{"formula": "GaN (gallium(III) nitride)", "sg": "R3m", "xc": "r2SCAN", "lattice thermal conductivity along a at 300 K by the Boltzmann equation in r2SCAN [W/(m K)]": 192.45, "lattice thermal conductivity along b at 300 K by the Boltzmann equation in r2SCAN [W/(m K)]": 192.45, "lattice thermal conductivity along c at 300 K by the Boltzmann equation in r2SCAN [W/(m K)]": 184.55, "free path beyond which half of the heat is carried at 300 K by the Boltzmann equation in r2SCAN [nm]": 313.1, "mean lattice thermal conductivity with one isotope of each element at 300 K by the Boltzmann equation in r2SCAN [W/(m K)]": 261.70, "share of the heat-carrying phonons' scattering that is by four-phonon collisions at 300 K by the Boltzmann equation in r2SCAN [%]": 5.6, "experiment": "GaN (P63mc): thermal conductivity = 2 W/(cm K), or 200 W/(m K) (single crystal, 1e+18 carriers per cm³, in the basal plane, 298 K, n-type, laser flash), thermal conductivity = 200 W/(m K) (along c)"}
{"formula": "HgMgS4Zn2", "sg": "I-42m", "xc": "r2SCAN", "lattice thermal conductivity along a at 300 K by the Boltzmann equation in r2SCAN [W/(m K)]": 3.96, "lattice thermal conductivity along b at 300 K by the Boltzmann equation in r2SCAN [W/(m K)]": 3.96, "lattice thermal conductivity along c at 300 K by the Boltzmann equation in r2SCAN [W/(m K)]": 2.69, "free path beyond which half of the heat is carried at 300 K by the Boltzmann equation in r2SCAN [nm]": 65.3, "mean lattice thermal conductivity with one isotope of each element at 300 K by the Boltzmann equation in r2SCAN [W/(m K)]": 3.61, "share of the heat-carrying phonons' scattering that is by four-phonon collisions at 300 K by the Boltzmann equation in r2SCAN [%]": 26.1}
{"formula": "scheelite-type strontium molybdate", "sg": "I41/a", "xc": "r2SCAN", "lattice thermal conductivity along a at 300 K by the Boltzmann equation in r2SCAN [W/(m K)]": 3.89, "lattice thermal conductivity along b at 300 K by the Boltzmann equation in r2SCAN [W/(m K)]": 3.89, "lattice thermal conductivity along c at 300 K by the Boltzmann equation in r2SCAN [W/(m K)]": 3.32, "free path beyond which half of the heat is carried at 300 K by the Boltzmann equation in r2SCAN [nm]": 16.5, "mean lattice thermal conductivity with one isotope of each element at 300 K by the Boltzmann equation in r2SCAN [W/(m K)]": 3.76, "share of the heat-carrying phonons' scattering that is by four-phonon collisions at 300 K by the Boltzmann equation in r2SCAN [%]": 7.8, "experiment": "thermal conductivity = 4.2 W/(m K) (in the basal plane, 300 K), thermal conductivity = 0.041 W/(cm K) (scheelite, single crystal, along c)"}
{"formula": "Si8BC8P", "sg": "P3m1", "xc": "r2SCAN+rVV10", "lattice thermal conductivity along a at 300 K by the Boltzmann equation in r2SCAN [W/(m K)]": 377.58, "lattice thermal conductivity along b at 300 K by the Boltzmann equation in r2SCAN [W/(m K)]": 377.58, "lattice thermal conductivity along c at 300 K by the Boltzmann equation in r2SCAN [W/(m K)]": 243.50, "free path beyond which half of the heat is carried at 300 K by the Boltzmann equation in r2SCAN [nm]": 555.5, "mean lattice thermal conductivity with one isotope of each element at 300 K by the Boltzmann equation in r2SCAN [W/(m K)]": 373.82, "share of the heat-carrying phonons' scattering that is by four-phonon collisions at 300 K by the Boltzmann equation in r2SCAN [%]": 1.2}
{"formula": "La4O4S3", "sg": "Amm2", "xc": "r2SCAN", "lattice thermal conductivity along a at 300 K by the Boltzmann equation in r2SCAN [W/(m K)]": 6.23, "lattice thermal conductivity along b at 300 K by the Boltzmann equation in r2SCAN [W/(m K)]": 7.74, "lattice thermal conductivity along c at 300 K by the Boltzmann equation in r2SCAN [W/(m K)]": 3.58, "free path beyond which half of the heat is carried at 300 K by the Boltzmann equation in r2SCAN [nm]": 40.7, "mean lattice thermal conductivity with one isotope of each element at 300 K by the Boltzmann equation in r2SCAN [W/(m K)]": 5.86, "share of the heat-carrying phonons' scattering that is by four-phonon collisions at 300 K by the Boltzmann equation in r2SCAN [%]": 4.4}
{"formula": "chalcopyrite GeSb2Zn", "xc": "r2SCAN+rVV10", "lattice thermal conductivity along a at 300 K by the Boltzmann equation in r2SCAN [W/(m K)]": 16.93, "lattice thermal conductivity along b at 300 K by the Boltzmann equation in r2SCAN [W/(m K)]": 16.93, "lattice thermal conductivity along c at 300 K by the Boltzmann equation in r2SCAN [W/(m K)]": 16.29, "free path beyond which half of the heat is carried at 300 K by the Boltzmann equation in r2SCAN [nm]": 235.9, "mean lattice thermal conductivity with one isotope of each element at 300 K by the Boltzmann equation in r2SCAN [W/(m K)]": 17.13, "share of the heat-carrying phonons' scattering that is by four-phonon collisions at 300 K by the Boltzmann equation in r2SCAN [%]": 14.3}
{"formula": "GaAl3N4", "sg": "Pm", "xc": "r2SCAN", "lattice thermal conductivity along a at 300 K by the Boltzmann equation in r2SCAN [W/(m K)]": 123.19, "lattice thermal conductivity along b at 300 K by the Boltzmann equation in r2SCAN [W/(m K)]": 174.74, "lattice thermal conductivity along c at 300 K by the Boltzmann equation in r2SCAN [W/(m K)]": 130.70, "free path beyond which half of the heat is carried at 300 K by the Boltzmann equation in r2SCAN [nm]": 519.1, "mean lattice thermal conductivity with one isotope of each element at 300 K by the Boltzmann equation in r2SCAN [W/(m K)]": 148.45, "share of the heat-carrying phonons' scattering that is by four-phonon collisions at 300 K by the Boltzmann equation in r2SCAN [%]": 2.0}
{"formula": "YMoN3", "sg": "C2/c", "xc": "r2SCAN", "lattice thermal conductivity along a at 300 K by the Boltzmann equation in r2SCAN [W/(m K)]": 5.24, "lattice thermal conductivity along b at 300 K by the Boltzmann equation in r2SCAN [W/(m K)]": 4.22, "lattice thermal conductivity along c at 300 K by the Boltzmann equation in r2SCAN [W/(m K)]": 8.33, "free path beyond which half of the heat is carried at 300 K by the Boltzmann equation in r2SCAN [nm]": 30.4, "mean lattice thermal conductivity with one isotope of each element at 300 K by the Boltzmann equation in r2SCAN [W/(m K)]": 6.06, "share of the heat-carrying phonons' scattering that is by four-phonon collisions at 300 K by the Boltzmann equation in r2SCAN [%]": 4.9}
{"formula": "AgIn2NaSe4", "sg": "P2/c", "xc": "r2SCAN+rVV10", "lattice thermal conductivity along a at 300 K by the Boltzmann equation in r2SCAN [W/(m K)]": 0.72, "lattice thermal conductivity along b at 300 K by the Boltzmann equation in r2SCAN [W/(m K)]": 0.96, "lattice thermal conductivity along c at 300 K by the Boltzmann equation in r2SCAN [W/(m K)]": 0.99, "free path beyond which half of the heat is carried at 300 K by the Boltzmann equation in r2SCAN [nm]": 2.5, "mean lattice thermal conductivity with one isotope of each element at 300 K by the Boltzmann equation in r2SCAN [W/(m K)]": 0.88, "share of the heat-carrying phonons' scattering that is by four-phonon collisions at 300 K by the Boltzmann equation in r2SCAN [%]": 15.6}
{"formula": "Ba2Sb4Si", "sg": "C2/m", "xc": "r2SCAN", "remark": "without scattering by electrons", "lattice thermal conductivity along a at 300 K by the Boltzmann equation in r2SCAN [W/(m K)]": 1.02, "lattice thermal conductivity along b at 300 K by the Boltzmann equation in r2SCAN [W/(m K)]": 1.54, "lattice thermal conductivity along c at 300 K by the Boltzmann equation in r2SCAN [W/(m K)]": 0.72, "mean lattice thermal conductivity with one isotope of each element at 300 K by the Boltzmann equation in r2SCAN [W/(m K)]": 1.12, "lattice thermal conductivity in its best direction at 300 K by the Boltzmann equation in r2SCAN [W/(m K)]": 1.54}
{"formula": "GeHf2O12Ti3", "sg": "Cmm2", "xc": "r2SCAN", "lattice thermal conductivity along a at 300 K by the Boltzmann equation in r2SCAN [W/(m K)]": 3.15, "lattice thermal conductivity along b at 300 K by the Boltzmann equation in r2SCAN [W/(m K)]": 3.81, "lattice thermal conductivity along c at 300 K by the Boltzmann equation in r2SCAN [W/(m K)]": 3.07, "free path beyond which half of the heat is carried at 300 K by the Boltzmann equation in r2SCAN [nm]": 7.4, "mean lattice thermal conductivity with one isotope of each element at 300 K by the Boltzmann equation in r2SCAN [W/(m K)]": 3.35, "share of the heat-carrying phonons' scattering that is by four-phonon collisions at 300 K by the Boltzmann equation in r2SCAN [%]": 18.0}
{"formula": "AsO8VY2", "sg": "I-4m2", "xc": "r2SCAN", "lattice thermal conductivity along a at 300 K by the Boltzmann equation in r2SCAN [W/(m K)]": 8.47, "lattice thermal conductivity along b at 300 K by the Boltzmann equation in r2SCAN [W/(m K)]": 8.47, "lattice thermal conductivity along c at 300 K by the Boltzmann equation in r2SCAN [W/(m K)]": 11.84, "free path beyond which half of the heat is carried at 300 K by the Boltzmann equation in r2SCAN [nm]": 34.1, "mean lattice thermal conductivity with one isotope of each element at 300 K by the Boltzmann equation in r2SCAN [W/(m K)]": 9.61, "share of the heat-carrying phonons' scattering that is by four-phonon collisions at 300 K by the Boltzmann equation in r2SCAN [%]": 5.8}
{"formula": "monoclinic lutetia", "xc": "r2SCAN", "lattice thermal conductivity along a at 300 K by the Boltzmann equation in r2SCAN [W/(m K)]": 4.55, "lattice thermal conductivity along b at 300 K by the Boltzmann equation in r2SCAN [W/(m K)]": 6.06, "lattice thermal conductivity along c at 300 K by the Boltzmann equation in r2SCAN [W/(m K)]": 4.38, "free path beyond which half of the heat is carried at 300 K by the Boltzmann equation in r2SCAN [nm]": 37.2, "mean lattice thermal conductivity with one isotope of each element at 300 K by the Boltzmann equation in r2SCAN [W/(m K)]": 5.00, "share of the heat-carrying phonons' scattering that is by four-phonon collisions at 300 K by the Boltzmann equation in r2SCAN [%]": 10.9, "experiment": "Lu2O3 (bixbyite): thermal conductivity = 12.2 W/(m K) (undoped); Lu2O3 (cubic, Ia-3): thermal conductivity = 12.5 W/(m K)"}
{"formula": "FLi4O4V", "sg": "Cc", "xc": "r2SCAN", "lattice thermal conductivity along a at 300 K by the Boltzmann equation in r2SCAN [W/(m K)]": 6.61, "lattice thermal conductivity along b at 300 K by the Boltzmann equation in r2SCAN [W/(m K)]": 6.70, "lattice thermal conductivity along c at 300 K by the Boltzmann equation in r2SCAN [W/(m K)]": 5.22, "free path beyond which half of the heat is carried at 300 K by the Boltzmann equation in r2SCAN [nm]": 38.3, "mean lattice thermal conductivity with one isotope of each element at 300 K by the Boltzmann equation in r2SCAN [W/(m K)]": 6.20, "share of the heat-carrying phonons' scattering that is by four-phonon collisions at 300 K by the Boltzmann equation in r2SCAN [%]": 8.0}
{"formula": "As6Pt4Sr", "sg": "C2/c", "xc": "r2SCAN", "lattice thermal conductivity along a at 300 K by the Boltzmann equation in r2SCAN [W/(m K)]": 8.89, "lattice thermal conductivity along b at 300 K by the Boltzmann equation in r2SCAN [W/(m K)]": 10.07, "lattice thermal conductivity along c at 300 K by the Boltzmann equation in r2SCAN [W/(m K)]": 8.58, "free path beyond which half of the heat is carried at 300 K by the Boltzmann equation in r2SCAN [nm]": 91.4, "mean lattice thermal conductivity with one isotope of each element at 300 K by the Boltzmann equation in r2SCAN [W/(m K)]": 9.21, "share of the heat-carrying phonons' scattering that is by four-phonon collisions at 300 K by the Boltzmann equation in r2SCAN [%]": 4.0}
{"formula": "ZnBe3Se4", "sg": "P-43m", "xc": "r2SCAN", "lattice thermal conductivity along a at 300 K by the Boltzmann equation in r2SCAN [W/(m K)]": 28.81, "lattice thermal conductivity along b at 300 K by the Boltzmann equation in r2SCAN [W/(m K)]": 28.81, "lattice thermal conductivity along c at 300 K by the Boltzmann equation in r2SCAN [W/(m K)]": 28.81, "free path beyond which half of the heat is carried at 300 K by the Boltzmann equation in r2SCAN [nm]": 166.9, "mean lattice thermal conductivity with one isotope of each element at 300 K by the Boltzmann equation in r2SCAN [W/(m K)]": 33.06, "share of the heat-carrying phonons' scattering that is by four-phonon collisions at 300 K by the Boltzmann equation in r2SCAN [%]": 6.1}
{"formula": "Mg6SSe5", "sg": "C2/m", "xc": "r2SCAN", "lattice thermal conductivity along a at 300 K by the Boltzmann equation in r2SCAN [W/(m K)]": 5.43, "lattice thermal conductivity along b at 300 K by the Boltzmann equation in r2SCAN [W/(m K)]": 4.98, "lattice thermal conductivity along c at 300 K by the Boltzmann equation in r2SCAN [W/(m K)]": 5.31, "free path beyond which half of the heat is carried at 300 K by the Boltzmann equation in r2SCAN [nm]": 48.1, "mean lattice thermal conductivity with one isotope of each element at 300 K by the Boltzmann equation in r2SCAN [W/(m K)]": 5.20, "share of the heat-carrying phonons' scattering that is by four-phonon collisions at 300 K by the Boltzmann equation in r2SCAN [%]": 10.0}
{"formula": "BeGeP2", "sg": "Pmma", "xc": "r2SCAN", "remark": "without scattering by electrons", "lattice thermal conductivity along a at 300 K by the Boltzmann equation in r2SCAN [W/(m K)]": 61.92, "lattice thermal conductivity along b at 300 K by the Boltzmann equation in r2SCAN [W/(m K)]": 64.50, "lattice thermal conductivity along c at 300 K by the Boltzmann equation in r2SCAN [W/(m K)]": 25.99, "mean lattice thermal conductivity with one isotope of each element at 300 K by the Boltzmann equation in r2SCAN [W/(m K)]": 55.99, "lattice thermal conductivity in its best direction at 300 K by the Boltzmann equation in r2SCAN [W/(m K)]": 64.50}
{"formula": "Pt(SO4)2 (platinum(IV) sulfate)", "sg": "C2/m", "xc": "r2SCAN+rVV10", "lattice thermal conductivity along a at 300 K by the Boltzmann equation in r2SCAN [W/(m K)]": 1.80, "lattice thermal conductivity along b at 300 K by the Boltzmann equation in r2SCAN [W/(m K)]": 0.64, "lattice thermal conductivity along c at 300 K by the Boltzmann equation in r2SCAN [W/(m K)]": 13.27, "free path beyond which half of the heat is carried at 300 K by the Boltzmann equation in r2SCAN [nm]": 18.5, "mean lattice thermal conductivity with one isotope of each element at 300 K by the Boltzmann equation in r2SCAN [W/(m K)]": 5.09, "share of the heat-carrying phonons' scattering that is by four-phonon collisions at 300 K by the Boltzmann equation in r2SCAN [%]": 18.1}
{"formula": "InGaTe2", "sg": "Pm", "xc": "r2SCAN+rVV10", "lattice thermal conductivity along a at 300 K by the Boltzmann equation in r2SCAN [W/(m K)]": 8.66, "lattice thermal conductivity along b at 300 K by the Boltzmann equation in r2SCAN [W/(m K)]": 9.59, "lattice thermal conductivity along c at 300 K by the Boltzmann equation in r2SCAN [W/(m K)]": 1.87, "free path beyond which half of the heat is carried at 300 K by the Boltzmann equation in r2SCAN [nm]": 107.4, "mean lattice thermal conductivity with one isotope of each element at 300 K by the Boltzmann equation in r2SCAN [W/(m K)]": 6.65, "share of the heat-carrying phonons' scattering that is by four-phonon collisions at 300 K by the Boltzmann equation in r2SCAN [%]": 12.6}
{"formula": "Ba3Ru2O10", "sg": "Cm", "xc": "r2SCAN", "remark": "without scattering by spins", "lattice thermal conductivity along a at 300 K by the Boltzmann equation in r2SCAN [W/(m K)]": 0.66, "lattice thermal conductivity along b at 300 K by the Boltzmann equation in r2SCAN [W/(m K)]": 0.58, "lattice thermal conductivity along c at 300 K by the Boltzmann equation in r2SCAN [W/(m K)]": 0.62, "mean lattice thermal conductivity with one isotope of each element at 300 K by the Boltzmann equation in r2SCAN [W/(m K)]": 0.62, "lattice thermal conductivity in its best direction at 300 K by the Boltzmann equation in r2SCAN [W/(m K)]": 0.66}
{"formula": "Al2GeS", "sg": "I-42d", "xc": "r2SCAN", "lattice thermal conductivity along a at 300 K by the Boltzmann equation in r2SCAN [W/(m K)]": 16.35, "lattice thermal conductivity along b at 300 K by the Boltzmann equation in r2SCAN [W/(m K)]": 16.35, "lattice thermal conductivity along c at 300 K by the Boltzmann equation in r2SCAN [W/(m K)]": 17.40, "free path beyond which half of the heat is carried at 300 K by the Boltzmann equation in r2SCAN [nm]": 146.9, "mean lattice thermal conductivity with one isotope of each element at 300 K by the Boltzmann equation in r2SCAN [W/(m K)]": 17.46, "share of the heat-carrying phonons' scattering that is by four-phonon collisions at 300 K by the Boltzmann equation in r2SCAN [%]": 6.9}
{"formula": "epsilon-indium(III) sulfide", "xc": "r2SCAN", "lattice thermal conductivity along a at 300 K by the Boltzmann equation in r2SCAN [W/(m K)]": 3.50, "lattice thermal conductivity along b at 300 K by the Boltzmann equation in r2SCAN [W/(m K)]": 3.50, "lattice thermal conductivity along c at 300 K by the Boltzmann equation in r2SCAN [W/(m K)]": 4.45, "free path beyond which half of the heat is carried at 300 K by the Boltzmann equation in r2SCAN [nm]": 62.8, "mean lattice thermal conductivity with one isotope of each element at 300 K by the Boltzmann equation in r2SCAN [W/(m K)]": 3.82, "share of the heat-carrying phonons' scattering that is by four-phonon collisions at 300 K by the Boltzmann equation in r2SCAN [%]": 7.4}
{"formula": "Ge3SiTe6", "sg": "R-3", "xc": "r2SCAN+rVV10", "lattice thermal conductivity along a at 300 K by the Boltzmann equation in r2SCAN [W/(m K)]": 1.02, "lattice thermal conductivity along b at 300 K by the Boltzmann equation in r2SCAN [W/(m K)]": 1.02, "lattice thermal conductivity along c at 300 K by the Boltzmann equation in r2SCAN [W/(m K)]": 0.54, "free path beyond which half of the heat is carried at 300 K by the Boltzmann equation in r2SCAN [nm]": 68.6, "mean lattice thermal conductivity with one isotope of each element at 300 K by the Boltzmann equation in r2SCAN [W/(m K)]": 0.86, "share of the heat-carrying phonons' scattering that is by four-phonon collisions at 300 K by the Boltzmann equation in r2SCAN [%]": 7.0}
{"formula": "CuAu-type As2GaIn", "xc": "r2SCAN+rVV10", "lattice thermal conductivity along a at 300 K by the Boltzmann equation in r2SCAN [W/(m K)]": 21.80, "lattice thermal conductivity along b at 300 K by the Boltzmann equation in r2SCAN [W/(m K)]": 21.80, "lattice thermal conductivity along c at 300 K by the Boltzmann equation in r2SCAN [W/(m K)]": 19.13, "free path beyond which half of the heat is carried at 300 K by the Boltzmann equation in r2SCAN [nm]": 228.9, "mean lattice thermal conductivity with one isotope of each element at 300 K by the Boltzmann equation in r2SCAN [W/(m K)]": 21.02, "share of the heat-carrying phonons' scattering that is by four-phonon collisions at 300 K by the Boltzmann equation in r2SCAN [%]": 12.0, "experiment": "In0.5Ga0.5As (alloy, F-43m): thermal conductivity = 0.05 W/(cm K) (polycrystal, lattice part, minimum of the alloy series)"}
{"formula": "orthorhombic silicon disulfide", "xc": "r2SCAN+rVV10", "lattice thermal conductivity along a at 300 K by the Boltzmann equation in r2SCAN [W/(m K)]": 1.07, "lattice thermal conductivity along b at 300 K by the Boltzmann equation in r2SCAN [W/(m K)]": 1.21, "lattice thermal conductivity along c at 300 K by the Boltzmann equation in r2SCAN [W/(m K)]": 35.25, "free path beyond which half of the heat is carried at 300 K by the Boltzmann equation in r2SCAN [nm]": 29.3, "mean lattice thermal conductivity with one isotope of each element at 300 K by the Boltzmann equation in r2SCAN [W/(m K)]": 12.73, "share of the heat-carrying phonons' scattering that is by four-phonon collisions at 300 K by the Boltzmann equation in r2SCAN [%]": 20.0}
{"formula": "monoclinic GaTe", "sg": "C2/m", "xc": "r2SCAN+rVV10", "lattice thermal conductivity along a at 300 K by the Boltzmann equation in r2SCAN [W/(m K)]": 2.22, "lattice thermal conductivity along b at 300 K by the Boltzmann equation in r2SCAN [W/(m K)]": 10.20, "lattice thermal conductivity along c at 300 K by the Boltzmann equation in r2SCAN [W/(m K)]": 2.76, "free path beyond which half of the heat is carried at 300 K by the Boltzmann equation in r2SCAN [nm]": 66.0, "mean lattice thermal conductivity with one isotope of each element at 300 K by the Boltzmann equation in r2SCAN [W/(m K)]": 5.49, "share of the heat-carrying phonons' scattering that is by four-phonon collisions at 300 K by the Boltzmann equation in r2SCAN [%]": 8.5, "experiment": "thermal conductivity = 8 W/(m K) (single crystal, 300 K, laser flash)"}
{"formula": "Be2GeO4", "sg": "I-4", "xc": "r2SCAN", "lattice thermal conductivity along a at 300 K by the Boltzmann equation in r2SCAN [W/(m K)]": 59.03, "lattice thermal conductivity along b at 300 K by the Boltzmann equation in r2SCAN [W/(m K)]": 59.03, "lattice thermal conductivity along c at 300 K by the Boltzmann equation in r2SCAN [W/(m K)]": 51.92, "free path beyond which half of the heat is carried at 300 K by the Boltzmann equation in r2SCAN [nm]": 218.7, "mean lattice thermal conductivity with one isotope of each element at 300 K by the Boltzmann equation in r2SCAN [W/(m K)]": 62.22, "share of the heat-carrying phonons' scattering that is by four-phonon collisions at 300 K by the Boltzmann equation in r2SCAN [%]": 1.5}
{"formula": "olivine-type Ca2GeS4", "xc": "r2SCAN+rVV10", "lattice thermal conductivity along a at 300 K by the Boltzmann equation in r2SCAN [W/(m K)]": 2.59, "lattice thermal conductivity along b at 300 K by the Boltzmann equation in r2SCAN [W/(m K)]": 3.95, "lattice thermal conductivity along c at 300 K by the Boltzmann equation in r2SCAN [W/(m K)]": 4.98, "free path beyond which half of the heat is carried at 300 K by the Boltzmann equation in r2SCAN [nm]": 43.7, "mean lattice thermal conductivity with one isotope of each element at 300 K by the Boltzmann equation in r2SCAN [W/(m K)]": 3.90, "share of the heat-carrying phonons' scattering that is by four-phonon collisions at 300 K by the Boltzmann equation in r2SCAN [%]": 7.9}
{"formula": "AlPSi", "sg": "Pmn21", "xc": "r2SCAN+rVV10", "lattice thermal conductivity along a at 300 K by the Boltzmann equation in r2SCAN [W/(m K)]": 86.64, "lattice thermal conductivity along b at 300 K by the Boltzmann equation in r2SCAN [W/(m K)]": 75.77, "lattice thermal conductivity along c at 300 K by the Boltzmann equation in r2SCAN [W/(m K)]": 80.57, "free path beyond which half of the heat is carried at 300 K by the Boltzmann equation in r2SCAN [nm]": 276.5, "mean lattice thermal conductivity with one isotope of each element at 300 K by the Boltzmann equation in r2SCAN [W/(m K)]": 82.28, "share of the heat-carrying phonons' scattering that is by four-phonon collisions at 300 K by the Boltzmann equation in r2SCAN [%]": 7.2}
{"formula": "AgAuAs2Te2", "sg": "P-1", "xc": "r2SCAN+rVV10", "lattice thermal conductivity along a at 300 K by the Boltzmann equation in r2SCAN [W/(m K)]": 2.72, "lattice thermal conductivity along b at 300 K by the Boltzmann equation in r2SCAN [W/(m K)]": 1.36, "lattice thermal conductivity along c at 300 K by the Boltzmann equation in r2SCAN [W/(m K)]": 2.49, "free path beyond which half of the heat is carried at 300 K by the Boltzmann equation in r2SCAN [nm]": 35.7, "mean lattice thermal conductivity with one isotope of each element at 300 K by the Boltzmann equation in r2SCAN [W/(m K)]": 2.30, "share of the heat-carrying phonons' scattering that is by four-phonon collisions at 300 K by the Boltzmann equation in r2SCAN [%]": 15.3}
{"formula": "AlPtTa", "sg": "P63/mmc", "xc": "r2SCAN", "remark": "without scattering by electrons; metallic, and in good metals electrons carry most of the heat; the lattice part leaves out scattering by electrons, so may be too high", "lattice thermal conductivity along a at 300 K by the Boltzmann equation in r2SCAN [W/(m K)]": 9.24, "lattice thermal conductivity along b at 300 K by the Boltzmann equation in r2SCAN [W/(m K)]": 9.24, "lattice thermal conductivity along c at 300 K by the Boltzmann equation in r2SCAN [W/(m K)]": 10.67, "mean lattice thermal conductivity with one isotope of each element at 300 K by the Boltzmann equation in r2SCAN [W/(m K)]": 9.74, "lattice thermal conductivity in its best direction at 300 K by the Boltzmann equation in r2SCAN [W/(m K)]": 10.67}